Computed values

r2SCAN shifted to the HSE06 gap with spin–orbit coupling run on Rb2PbBe2F8 (R-3m) finished: refractive index at long wavelengths = 1.54, electronic permittivity = 2.38, refractive index at 589 nm = 1.56, birefringence at long wavelengths = 0.011, birefringence at 589 nm = 0.011, Abbe number = 56
r2SCAN shifted to the HSE06 gap run on CaSeO3 (P21/m) finished: refractive index at long wavelengths = 1.88, electronic permittivity = 3.55, refractive index at 589 nm = 1.92, birefringence at long wavelengths = 0.165, birefringence at 589 nm = 0.179, Abbe number = 36
r2SCAN shifted to the HSE06 gap run on Rb2NaSnOF5 (I4mm) finished: refractive index at long wavelengths = 1.50, electronic permittivity = 2.25, refractive index at 589 nm = 1.51, birefringence at long wavelengths = 0.035, birefringence at 589 nm = 0.038, Abbe number = 62
r2SCAN shifted to the HSE06 gap run on Am1 B6 Ba2 O12 (R-3, no. 148) finished: refractive index at long wavelengths = 1.74, electronic permittivity = 3.01, refractive index at 589 nm = 1.81, birefringence at long wavelengths = 0.072, birefringence at 589 nm = 0.056, onset of direct absorption at 1 per μm = 2.36 eV
r2SCAN+rVV10 shifted to the HSE06 gap run on Mg3 O12 Si4 (Cc, no. 9) finished: refractive index at long wavelengths = 1.54, electronic permittivity = 2.37, refractive index at 589 nm = 1.55, birefringence at long wavelengths = 0.032, birefringence at 589 nm = 0.034, Abbe number = 84
r2SCAN+U shifted to the HSE06 gap run on manganese(III) oxide (C2/c, no. 15) finished: refractive index at long wavelengths = 2.41, electronic permittivity = 5.80, refractive index at 589 nm = 2.62, birefringence at long wavelengths = 0.340, birefringence at 589 nm = 0.422, onset of direct absorption at 1 per μm = 2.57 eV [measured: Mn2O3 (phase not stated): refractive index = 2.33 (at 589 nm)]
r2SCAN shifted to the HSE06 gap run on Cu1 O5 Sr1 Te1 (C2/c, no. 15) finished: refractive index at long wavelengths = 1.95, electronic permittivity = 3.80, refractive index at 589 nm = 2.02, birefringence at long wavelengths = 0.127, birefringence at 589 nm = 0.161, Abbe number = 14
r2SCAN+rVV10 shifted to the HSE06 gap run on Br1 H2 Y1 (P-3m1, no. 164) finished: refractive index at long wavelengths = 2.24, electronic permittivity = 5.01, refractive index at 589 nm = 2.39, birefringence at long wavelengths = 0.146, birefringence at 589 nm = 0.243, onset of direct absorption at 1 per μm = 2.69 eV
r2SCAN shifted to the HSE06 gap run on vaterite calcium carbonate (C2/c, no. 15) finished: refractive index at long wavelengths = 1.61, electronic permittivity = 2.60, refractive index at 589 nm = 1.63, birefringence at long wavelengths = 0.099, birefringence at 589 nm = 0.103, Abbe number = 64 [measured: CaCO3 (R-3c): electronic permittivity = 2.63 (in the basal plane, infrared reflectance), size of the birefringence = 0.172 (chalk pigment); CaCO3 (calcite): refractive index = 1.658 (at 589 nm, one index of a birefringent crystal)]
r2SCAN+rVV10 shifted to the HSE06 gap run on Cl4 F2 Rb2 Sn1 (C2/m, no. 12) finished: refractive index at long wavelengths = 1.66, electronic permittivity = 2.76, refractive index at 589 nm = 1.68, birefringence at long wavelengths = 0.089, birefringence at 589 nm = 0.099, Abbe number = 46
r2SCAN+rVV10 shifted to the HSE06 gap run on Ca1 O4 Tl1 V1 (P2_1/m, no. 11) finished: refractive index at long wavelengths = 1.98, electronic permittivity = 3.93, refractive index at 589 nm = 2.03, birefringence at long wavelengths = 0.061, birefringence at 589 nm = 0.066, Abbe number = 27
r2SCAN shifted to the HSE06 gap run on Ga2 S3 Se1 Zn1 (P1, no. 1) finished: refractive index at long wavelengths = 2.40, electronic permittivity = 5.74, refractive index at 589 nm = 2.51, birefringence at long wavelengths = 0.015, birefringence at 589 nm = 0.019, Abbe number = 15
r2SCAN shifted to the HSE06 gap run on yttrium oxide hydroxide nitrate (P2_1, no. 4) finished: refractive index at long wavelengths = 1.69, electronic permittivity = 2.85, refractive index at 589 nm = 1.71, birefringence at long wavelengths = 0.071, birefringence at 589 nm = 0.076, Abbe number = 56
r2SCAN+rVV10 shifted to the HSE06 gap run on C16H24CoKO10 (R3, no. 146) finished: refractive index at long wavelengths = 1.62, electronic permittivity = 2.63, refractive index at 589 nm = 1.65, birefringence at long wavelengths = 0.017, birefringence at 589 nm = 0.018, Abbe number = 31
r2SCAN+rVV10 shifted to the HSE06 gap run on Ca6 Se8 Zr1 (Fm-3m, no. 225) finished: refractive index at long wavelengths = 2.36, electronic permittivity = 5.55, refractive index at 589 nm = 2.54, onset of direct absorption at 1 per μm = 2.58 eV, calculated onset above band gap = 0.08 eV, onset of direct absorption at 10 per μm = 3.11 eV
r2SCAN shifted to the HSE06 gap run on MgInAlS4 (I-4) finished: refractive index at long wavelengths = 2.13, electronic permittivity = 4.56, refractive index at 589 nm = 2.22, birefringence at long wavelengths = 0.001, birefringence at 589 nm = 0.007, Abbe number = 19
r2SCAN+rVV10 shifted to the HSE06 gap run on C18H15FN2O2 (P-1, no. 2) finished: refractive index at long wavelengths = 1.78, electronic permittivity = 3.17, refractive index at 589 nm = 1.83, birefringence at long wavelengths = 0.322, birefringence at 589 nm = 0.374, Abbe number = 20
r2SCAN shifted to the HSE06 gap run on CsZnPO4 (Pnma) finished: refractive index at long wavelengths = 1.60, electronic permittivity = 2.55, refractive index at 589 nm = 1.61, birefringence at long wavelengths = 0.008, birefringence at 589 nm = 0.008, Abbe number = 69
r2SCAN shifted to the HSE06 gap run on TlAgIrF6 (C2) finished: refractive index at long wavelengths = 1.73, electronic permittivity = 3.00, refractive index at 589 nm = 2.07, birefringence at long wavelengths = 0.129, birefringence at 589 nm = 0.702, onset of direct absorption at 1 per μm = 2.04 eV
r2SCAN shifted to the HSE06 gap run on Zn2As2O7 (C2/m) finished: refractive index at long wavelengths = 1.81, electronic permittivity = 3.26, refractive index at 589 nm = 1.83, birefringence at long wavelengths = 0.018, birefringence at 589 nm = 0.017, Abbe number = 45
r2SCAN+rVV10 shifted to the HSE06 gap run on F1 Fr2 H1 (I4_1/amd, no. 141) finished: refractive index at long wavelengths = 1.72, electronic permittivity = 2.97, refractive index at 589 nm = 1.76, birefringence at long wavelengths = 0.026, birefringence at 589 nm = 0.036, Abbe number = 22
r2SCAN+U shifted to the HSE06 gap run on Co1 F6 Na1 Rb2 (Immm, no. 71) finished: refractive index at long wavelengths = 1.50, electronic permittivity = 2.26, refractive index at 589 nm = 1.52, Abbe number = 44, onset of direct absorption at 1 per μm = 5.02 eV, calculated onset above band gap = 0.94 eV
r2SCAN+rVV10 shifted to the HSE06 gap run on K6IBr3Cl2 (C2/m) finished: refractive index at long wavelengths = 1.62, electronic permittivity = 2.61, refractive index at 589 nm = 1.64, birefringence at long wavelengths = 0.001, birefringence at 589 nm = 0.001, Abbe number = 37
r2SCAN shifted to the HSE06 gap run on NaScAs2O7 (C2) finished: refractive index at long wavelengths = 1.73, electronic permittivity = 3.01, refractive index at 589 nm = 1.76, birefringence at long wavelengths = 0.023, birefringence at 589 nm = 0.023, Abbe number = 47